Simulation summary

In the lab, KSnSb (P63mc) shows a volume of 35.89 Å³/atom (diffraction). When KSnSb (P63mc) is calculated with DFT (LDA), the volume is 33.8 Å³/atom.
We ran WC on TiLi (P4/nmm) and found that its density of states N(E) averaged over approximately EF ± 0.2 eV is 0.887 states/eV per atom and its mean Fermi velocity ⟨vF⟩ is 2.582 10⁵ m/s.
We ran rMGGAC on Ag₂CaGa₃ (#191) and found that its calculated band gap is 0.00 eV.
We ran TM on Fe4IrRhSi2 (P-4m2) and found that its total magnetic moment per atom is 1.23 μB per atom.
We ran DFT (r2SCAN) on Ga₅PtRu₄ (#123) and found that its formation enthalpy is -0.40 eV atom⁻¹.
We ran hybrid DFT (HSE06) on CuNbPd₆ (#38) (+2% biaxial strain in the (010) plane) and found that its density of states N(E) averaged over approximately EF ± 0.4 eV is 0.471 states/eV per atom, its strain energy is 10.86 meV per atom and its average in-plane stress (σxx + σyy)/2 (tensile > 0) is 5.723 GPa.
When Co₂Cu₇ (#162) (on the lattice of Co2Pt7) is calculated with SCAN+rVV10, the density of states N(E) averaged over approximately EF ± 0.2 eV is 0.696 states/eV per atom, the near-EF spin polarization is -59.66 % and the largest local magnetic moment (spin contribution) is 2.106 Bohr magnetons.
When STeY₂ (#194) is calculated with DFT (r2SCAN), the calculated band gap is 0.00 eV.
When In₂Se (#12) is calculated with DFT (r2SCAN) (remark: doubtful: it includes the strain energy of another functional's geometry), the formation enthalpy is -0.37 eV atom⁻¹.
When InNb₂PdV₂ (#35) (-2.4% uniaxial strain along [010], other dimensions held) is calculated with DFT (r2SCAN), the mean distance to the closest neighbouring atom is 2.652 Å, the shortest bond length from Pd to its first coordination sphere is 2.669 Å and the maximum first-shell Pd–neighbour separation r_max is 3.368 Å.
We ran DFT (r2SCAN) on MgOPb₃ (#221) and found that its volume is 25.1 Å³/atom.
When BeHgTe₄Zn₂ (#160) is calculated with DFT (PBEsol), the formation enthalpy is -0.28 eV atom⁻¹.